Calculated properties

We ran DFT-PBEsol on wurtzite Si0.5Ge0.5 (P63mc) (at 1 gigapascals) (remark: without LO-TO splitting) and found that its highest phonon wavenumber at q = 0 (without LO–TO splitting) is 409 cm⁻¹. As measured, Si0.5Ge0.5 (diamond-type random alloy, Fd-3m) has a highest zone-centre phonon of 490 cm⁻¹ (film, 300 K, Raman scattering).